DFT results

PrSiC6 in P6/mmm, (0001) surface by r2SCAN+rVV10 => work function 3.27 eV
Li2CdSiSe4 in Pmn21 by r²SCAN => formation energy -0.97 eV per atom
orthorhombic SnCdLi₂S₄ in #20, (1 1 0)-oriented surface by HSE06, as a correction to r2SCAN+rVV10 => ionisation energy by HSE06 at the most stable face 7.18 eV, electron affinity by HSE06 4.00 eV
orthorhombic InPtPdNa₂ in #44 by r2SCAN+rVV10 => net magnetic moment 0.00 μB per atom
tetragonal CoGe₂O₆ in #136 by r2SCAN+U => net magnetic moment 0.00 μB per atom
orthorhombic AlPd₂O₆ in #60, (1 0 0)-oriented surface by r²SCAN => work function 6.78 eV
rhombohedral LiNO₃ in #148 by r2SCAN+rVV10 => exfoliation energy 16.2 meV/Å²
rhombohedral Pt₂As₃ in #167 by r²SCAN => density 10.70 g/cm³, energy above competing phases 220 meV/atom, cohesive energy 4.31 eV/atom, states at Fermi level 0.32 per eV per atom
rhombohedral Y₂O₃ in #167, ion: Cu, by: interstitial, directions: 1 by HSE06 (on a learned potential's structures, which DFT didn't relax again where its forces were small, with any size correction from that potential's own relaxations, and in HSE06's lattice) => migration barrier for interstitial Cu along the easiest path, by HSE06 0.95 eV
orthorhombic RaCO₃ in #59 by HSE => theoretical least direct gap 6.79 eV
LiMoO2 in P-1 by HSE06 with spin-orbit coupling => theoretical band gap 1.74 eV
rhombohedral Zr₃PS₄ in #166 by r²SCAN => volume 22.6 Å³ per atom
hexagonal Co₂Hf in #191, nonmagnetic calculation by r2SCAN+rVV10 => volume 13.9 Å³ per atom [observed: Co2Hf (Fd-3m): volume 13.68 Å³/atom (diffraction)]
monoclinic BiCe₁₁O₂₄ in #10 by r²SCAN => shear modulus 73 GPa, Young's modulus 194 GPa
monoclinic Mg₂₆AgSe₂₆At in #8, (1 0 1̄)-oriented surface by r²SCAN => surface energy 0.51 J/m²
rhombohedral Ag₁₅HgAsO₁₆S₃Te₄ in #146 by r²SCAN => electronic permittivity by r2SCAN 7.51
hexagonal Ti₂MgB₆ in #191 by r²SCAN => formation energy -0.79 eV per atom
tetragonal MnKS₂ in #122 by r²SCAN => shear modulus 15 GPa, Young's modulus 40 GPa
rhombohedral Lu₂Ca₂O₅ in #166 by r2SCAN+rVV10 => volume 13.3 Å³ per atom
Ho2Ti2O7 in Fd-3m by r2SCAN+U => shear modulus 114 GPa, Young's modulus 289 GPa
FrCa8Ga9Ta2Si6TeO42 in C2 by r2SCANh => formation energy -2.76 eV per atom
tetragonal Ga₄Au₃Cs in #123 by r2SCAN+rVV10 => density 8.84 g/cm³, energy above competing phases 78 meV/atom, cohesive energy 3.26 eV/atom, states at Fermi level 0.32 per eV per atom
tetragonal ordered Na₀.₈₇₅Li₀.₁₂₅ in #129 by r²SCAN => volume 35.5 Å³ per atom
Na2TlPt3Ir3B7N7Te12 in P3 by r2SCAN+rVV10 => theoretical band gap 0.29 eV